* rhombohedral MgZn3SeTe3 [R3m, No. 160], selenium-site iodine (I_Se), 1 in 4: PBEsol+D3 calculated largest Eg near the Fermi energy 1.074 eV, calculated HOMO-LUMO energy gap ΔEHL 0.000 eV
* orthorhombic Ga5AlAs2Sb4 [Pmm2, No. 25], neutral vacancy on the gallium sublattice (V_Ga) (site 3 of 5), 24-atom cell: GAM calculated largest Eg near the Fermi energy 0.278 eV, calculated HOMO-LUMO energy gap ΔEHL 0.000 eV
* rhombohedral GeI2 [R-3m, No. 166], neutral iodine interstitial (I_i), 36-atom cell: HSE calculated largest Eg near the Fermi energy 1.076 eV, calculated HOMO-LUMO energy gap ΔEHL 0.666 eV, total magnetic moment per cell 1 Bohr magnetons, largest atomic spin magnetic moment 0.455 Bohr magnetons [experiment: undoped GeI2 (P-3m1): band gap 2.59 eV (optical measurement)]
* In3GaAl2P6 [Pm], neutral Al vacancy (site 2 of 2), 24-atom cell: rMGGAC (remark: doubtful: the moment doesn't fit the electron count, so bands are partly filled on this k-mesh) calculated largest Eg near the Fermi energy 1.474 eV, calculated HOMO-LUMO energy gap ΔEHL 0.000 eV
* orthorhombic CaLaCuSe2Te [Cmcm, No. 63], neutral copper-on-tellurium antisite (Cu_Te), 36-atom cell: LDA calculated largest Eg near the Fermi energy 0.688 eV, calculated HOMO-LUMO energy gap ΔEHL 0.000 eV
* cubic sodium barium mercury antimonide (NaBaHgSb) [F-43m, No. 216], neutral sodium-on-barium antisite (Na_Ba), 32-atom cell: r²SCAN calculated largest Eg near the Fermi energy 0.960 eV, calculated HOMO-LUMO energy gap ΔEHL 0.000 eV
* rhombohedral sodium lithium scandium chloride (Na2LiScCl6) [R3, No. 146], sodium-site cadmium (Cd_Na) (site 2 of 2), 1 in 6: r2SCAN+rVV10 calculated largest Eg near the Fermi energy 3.310 eV, calculated HOMO-LUMO energy gap ΔEHL 0.518 eV
* orthorhombic cadmium zinc selenide (Cd3Zn5Se8) [Pmm2, No. 25], neutral cadmium-on-zinc antisite (Cd_Zn) (site 1 of 5), 32-atom cell: PBE0 calculated largest Eg near the Fermi energy 2.540 eV, calculated HOMO-LUMO energy gap ΔEHL 2.540 eV
* tetragonal sodium magnesium tin selenide (Na2MgSnSe4) [I-4, No. 82], sodium-site lithium (Li_Na) (site 1 of 2), 1 in 8: MS0 calculated largest Eg near the Fermi energy 2.359 eV, calculated HOMO-LUMO energy gap ΔEHL 2.359 eV
* rhombohedral cadmium bismuth lead oxide (CdBi2PbO6) [R3, No. 146], oxygen-site phosphorus (P_O) (site 1 of 2), 1 in 24: r²SCAN (remark: doubtful) calculated largest Eg near the Fermi energy 0.733 eV
* rhombohedral NaICl2 [R-3m, No. 166], neutral iodine-on-sodium antisite (I_Na), 28-atom cell: GW (G0W0 from r2SCAN) calculated largest Eg near the Fermi energy 1.788 eV
* CrPS4 [C2/m], Sb substituting for P, 1 in 6: r²SCAN calculated largest Eg near the Fermi energy 1.083 eV, calculated HOMO-LUMO energy gap ΔEHL 1.083 eV [experiment: undoped CrPS4 (C2/m): optical gap 1.4 eV (optical absorption edge)]
* cubic rubidium magnesium cadmium fluoride (Rb2MgCdF6) [Fm-3m, No. 225], cadmium-site copper (Cu_Cd), 1 in 4: DD-PBE0 calculated largest Eg near the Fermi energy 9.802 eV, calculated HOMO-LUMO energy gap ΔEHL 9.802 eV, total magnetic moment per cell 1 Bohr magnetons, largest atomic spin magnetic moment 0.908 Bohr magnetons
* monoclinic Ga3AlSiO8 [Cm, No. 8]: PBE0 calculated largest Eg near the Fermi energy 5.726 eV, calculated HOMO-LUMO energy gap ΔEHL 5.726 eV
* orthorhombic Zn6SSe5 [Pmm2, No. 25], zinc-site iron (Fe_Zn) (site 3 of 4), 1 in 24: HSE calculated largest Eg near the Fermi energy 2.337 eV, calculated HOMO-LUMO energy gap ΔEHL 2.337 eV, total magnetic moment per cell 4 Bohr magnetons, largest atomic spin magnetic moment 3.586 Bohr magnetons
* monoclinic Zn8BS9 [Cm, No. 8], close pair: HSE calculated largest Eg near the Fermi energy 2.853 eV, calculated HOMO-LUMO energy gap ΔEHL 0.133 eV